Simulation summary

Compound & Space group & Case & Theory & Remark & Calculated band gap [eV] & observed \\
\hline
B1 strontium monosulfide & - & biaxial ε$_{∥}$ = +2.4%, (001) plane & PBE0@PBE & - & 4.20 & unstrained SrS (Fm-3m): band gap = 4.1 eV \\
zinc-blende magnesium telluride & - & - & GW (G₀W₀@PBEsol) & - & 3.66 & band gap = 3.5 eV (quoted in the Experimental column of Table 1) \\
cubic BAs & F-43m & at 7.5 GPa & HSE06@PBE & - & 1.78 & BAs (zincblende, F-43m) at ambient pressure: band gap = 1.82 eV \\
GeSi$_{3}$ & P$\bar{4}$m2, no. 115 & - & MS2 & - & 0.79 & - \\
trigonal trimagnesium diantimonide & - & +2% [11$\bar{2}$0] uniaxial strain & WC & doubtful: the gap is so narrow that the bands may be crossed or inverted & 0.03 & unstrained Mg3Sb2 (P-3m1): band gap = 0.82 eV (0 K) \\
niobium zirconium nitride NbZrN$_{2}$ & P4/nmm, no. 129 & fixed HfZrN$_{2}$ cell & r²SCAN & - & 0.00 & - \\
rorisite (CaFCl) & P4/nmm, no. 129 & P = 6 GPa & r²SCAN & - & 6.19 & - \\
KH & Fm-3m & - & HSE & - & 4.53 & - \\
MoRu2Al & Fm-3m & - & PBE+SOC & - & 0.00 & - \\
zinc-blende InP & F-43m & at 2 GPa & rSCAN & - & 1.18 & InP (F-43m) at ambient pressure: band gap = 1.35 eV (300 K) \\
SrAlSiH & P3m1, no. 156 & biaxial ε$_{∥}$ = -1.5%, (0001) plane & r²SCAN & - & 0.97 & unstrained SrAlSiH (P3m1): band gap = 0.63 eV (powder, optical absorption) \\
griceite (lithium fluoride) & - & - & GW (G₀W₀@LDA) & - & 13.99 & band gap = 13.6 eV (NaCl structure) \\
CsHgF3 & Pm-3m & on the lattice of CsCdF3 & GGA-PBEsol & doubtful & 0.47 & - \\
intermetallic Li$_{2}$RhIn & F$\bar{4}$3m, no. 216 & fixed Li$_{2}$AgIn cell & revTPSS & - & 0.00 & - \\
NaNCO & R3m, no. 160 & P = 8 GPa & GW (G₀W₀@PBE) & - & 7.86 & - \\
indium aluminum nitride InAlN$_{2}$ & R3m, no. 160 & biaxial ε$_{∥}$ = -1%, (0001) plane & r2SCAN+rVV10 & - & 1.21 & Al0.5In0.5N (alloy, wurtzite, P63mc): optical gap = 2.56 eV (film, sputtered on sapphire, degenerate n-type 10^20-10^21 cm-3, Burstein-Moss shifted) \\
Cd$_{4}$Te$_{3}$S & Cm, no. 8 & - & HSE06@PBE & - & 1.12 & - \\
magnesium copper germanide MgCu$_{2}$Ge & Fm$\bar{3}$m, no. 225 & fixed LiCu$_{2}$Ge cell & AM05 & - & 0.00 & - \\
alpha-NbPd$_{3}$ & - & - & revPBE & - & 0.00 & - \\
2H-carborundum & - & biaxial ε$_{∥}$ = +1.6%, (11$\bar{2}$0) plane & GW (G₀W₀@PBEsol) & - & 3.00 & unstrained SiC (2H, P63mc): band gap = 3.2 eV \\
K$_{2}$IBr & P4/mmm, no. 123 & - & TASK & - & 7.40 & - \\
ScAuGe & F-43m & on the lattice of ScAuSn & HSE & - & 0.49 & - \\
NaCl-type rubidium iodide & - & - & HSE06@PBE & - & 4.84 & band gap = 6.1 eV (rocksalt) \\
cubic cadmium(II) telluride & - & under biaxial strain of -1.5% in the (110) plane, other dimensions fixed & HSE & - & 1.40 & unstrained CdTe (zinc blende, F-43m): band gap = 1.5 eV \\
Zn$_{2}$STe & R3m, no. 160 & under biaxial strain of +2.25% in the (0001) plane, other dimensions fixed & HSE06@PBE & - & 1.10 & unstrained ZnS0.5Te0.5 (alloy): band gap = 2.36 eV \\
zinc-blende CdS & F-43m & - & GGA-PBE & - & 1.14 & band gap = 2.4 eV (sphalerite) \\
scandium aluminum nitride ScAlN$_{2}$ & R$\bar{3}$m, no. 166 & applied [0001]–[11$\bar{2}$0] shear of +2.25% & DFT-LDA & - & 0.59 & - \\
caesium auride & Pm$\bar{3}$m, no. 221 & - & HSE06@PBE & - & 0.99 & optical gap = 2.6 eV (optical absorption) \\
argutite (germanium(IV) oxide) & - & P = 1.5 GPa & GW (G₀W₀@PBE) & - & 3.72 & GeO2 (rutile, P42/mnm) at ambient pressure: band gap = 4.6 eV (single crystal, spectroscopic ellipsometry) \\
fcc iridium & - & - & TPSS & - & 0.00 & band gap = 0 eV (fcc, a metal, no gap) \\
zinc-blende BeSe & F-43m & +1.5% uniaxial strain along [111], other dimensions held & HSE06@PBE & - & 3.43 & unstrained BeSe (F-43m): band gap = 4.2 eV \\
TiP-type zirconium monoarsenide & P6$_{3}$/mmc, no. 194 & P = 16 GPa & vdW-DF-cx & - & 0.00 & ZrAs (P63/mmc) at ambient pressure: band gap = 0 eV (metallic, no gap) \\